Crystal, Space group, Case, Theory, Remark, Result, experiment
triclinic Sb2STe2, P1, "substitutional Ge on the Sb site (site 4 of 6), 1 in 12", PBE+D3, doubtful, substitution energy -0.04 eV, -
In2AlN3, Cmc21, "(100) surface, 10.3 Å film", HSE06@PBE, -, ionization potential 6.00 eV, -
rhombohedral BaSrNF, R3m, -, SevenNet-l3i5 (machine-learned potential), -, volume 21.5 Å³/atom, -
Sn2SeS3, R-3m, "Te substituting for S, 1 in 12", DFT (PBE), -, lattice constant a 7.686 Å; lattice constant c 18.39 Å; mean distance from the doped site to its 3 nearest neighbours 2.910 Å; change in volume per atom 2.605 %, -
MnSn2, I4/mcm, "(101) surface, 6.2 Å film", DFT (PBE), -, magnetic moment 0.91 μB/atom, -
(11-20) rhombohedral ScAlN2 surface, R-3m, 6.1 Å film, BLYP, doubtful: it includes the strain energy of another functional's geometry, surface energy 2.16 J/m2, -
(11-20) trigonal BaCd2CTe surface, P3m1, 4.4 Å film, PET-MAD-S 1.6 (machine-learned potential), -, surface energy 0.44 J/m2, -
beta-elemental tin, I41/amd, -, DFT (PBEsol), -, volume 26.8 Å³/atom, "volume 27.06 Å³/atom (298 K, diffraction)"